DFT results

SnHgS₂ in R3m, #160, free-standing 2D crystal, 1 layer / rSCAN (remark: doubtful) / electron work function 6.01 eV
Hf₂N₂O in C2/m, #12, V_Hf⁰ defect (next to 4 N and 3 O), 30-atom cell / PBEsol / total magnetic moment per cell 2 Bohr magnetons / maximum spin magnetic moment on a single atom 0.270 Bohr magnetons
Sb₂SeTe₂ in R3m, #160, free-standing 2D crystal, 2 layers / PBE+D3(BJ) / mean nearest-neighbor separation 2.946 Å / out-of-plane distance between the outermost atoms 17.03 Å / average interlayer spacing 9.779 Å
Ga3AlN4 in P3m1, (11-20) surface, 4.8 Å film / PBE / surface energy σ 1.85 J m-2
diantimony tritelluride (Sb₂Te₃) in R3̄m, #166, free-standing 2D crystal, 1 layer / PBEsol+D3(BJ) / electron affinity 4.23 eV
Ge4S2TeSe in Pm, neutral Ge-on-Se antisite, 32-atom cell, from the pure elements / r2SCAN (remark: doubtful: it includes the strain energy of another functional's geometry) / formation energy E_f 2.37 eV
W2B in I4/mcm, neutral N interstitial, 24-atom cell, B-rich / PBEsol / formation energy E_f 2.14 eV
InGaAl2N4 in Pm, Hg substituting for Ga, 1 in 4 / PBE / total magnetic moment per cell 0.926 Bohr magnetons / maximum spin magnetic moment on a single atom 0.158 Bohr magnetons
ordered In₀.₁₂₅Ga₀.₁₂₅Al₀.₇₅ in Immm, #71 / PET-OMat-S (machine-learned potential) / ΔHf 0.09 eV per atom
bcc elemental chromium, Ti_Cr defect, 1 in 32 / SCAN (remark: doubtful: it includes the strain energy of another functional's geometry) / substitution energy -0.03 eV
MgSn, (100) slab, about 11 Å thick (on the ordered crystal's own axes), with Cd for the outermost Mg / LDA (remark: doubtful) / DOS within ~0.2 eV of EF 0.373 states/eV per atom
BiCuSeO in P4/nmm, #129 / PW91 / calculated Eg^dir 0.527 eV
MgZn2-type HfAl₂ / r²SCAN+D3(BJ) / volume per atom 16.8 Å^3/atom
tetradymite-type Bi₂Se₂Te, free-standing 2D crystal, 2 layers / r2SCAN / E_vac − E_VBM 5.71 eV
Zr₂HfSiO₈ in Cmmm, #65, V_Hf⁰ defect, 48-atom cell / r2SCAN / total magnetic moment per cell 4 Bohr magnetons / maximum spin magnetic moment on a single atom 0.572 Bohr magnetons
MgCdAl₄O₈ in F4̄3m, #216, Liᵢ⁰ defect, 28-atom cell, from the pure elements / PBE / formation energy E_f 2.81 eV
GeSi₅ in P3̄m1, #164 / r²SCANh / calculated width of the largest electronic gap close to EF 0.982 eV / calculated E_LUMO − E_HOMO 0.982 eV
titanium(III) nitride (TiN), (001) facet, 18.9 Å film / LDA / DOS within ~0.2 eV of EF 0.395 states/eV per atom
indium monoantimonide (InSb), (110) slab, about 9 Å thick, with N for the outermost Sb / PBEsol+D3(BJ) / electron work function 4.41 eV
ordered GeTe₀.₂₅Se₀.₇₅, free-standing 2D crystal / HSE06 / E_vac − E_VBM 4.57 eV
antifluorite dilithium telluride, (111) facet, 11.2 Å film / PBE+D3(BJ)+SOC / electron affinity 1.67 eV
GaAl2P2As in Imm2, (010) surface, 17.8 Å film / PBE / electron affinity 4.29 eV
CdZnSeTe in R3m, (11-20) surface, 12.7 Å film / LDA / mean nearest-neighbor separation 2.507 Å / slab thickness between the outermost nuclei 11.64 Å / minimum atomic pair distance r_min 2.397 Å
delta-titanium(II) hydride, (111) facet, 5.1 Å film / PW91 (remark: doubtful: it includes the strain energy of another functional's geometry) / surface energy σ 1.26 J m-2
HfSi₂N₄ in Pm, #6 / MACE-MPA-0+D3(BJ) (machine-learned potential) / ΔHf -1.24 eV per atom
VSnS₂Se₂ in Pm, #6, free-standing 2D crystal, 2 layers / PBE+D3(BJ) / DOS within ~0.2 eV of EF 0.456 states/eV per atom
NbSiC₂ in P3m1, #156, Ta_Nb defect (site 2 of 2), 1 in 8 / r2SCAN / a-axis length 3.211 Å / unit-cell parameter c 10.97 Å / average bond length at the dopant site (4 nearest neighbors) 2.059 Å / atomic volume change ΔΩ/Ω0 -0.030 %
Al₆P₃As₂Sb in C2, #5, (100) facet, 6.0 Å film / LAK / calculated Eg^dir 0.411 eV
LaY2H6F3 in R-3m / revPBE (remark: doubtful: it includes the strain energy of another functional's geometry) / ΔHf -1.70 eV per atom
ordered Ge₂.₅Si₀.₅C in P3m1, #156 / r2SCAN / DOS within ~0.4 eV of EF 0.104 states/eV per atom
rock-salt ZrN in Fm-3m / PBE / volume per atom 12.1 Å^3/atom [expt.: volume 11.99 Å³/atom (diffraction)]
IrCu in P6̄m2, #187, (112̄0) facet, 5.3 Å film / PBEsol / mean nearest-neighbor separation 2.497 Å / slab thickness between the outermost nuclei 3.803 Å / minimum atomic pair distance r_min 2.452 Å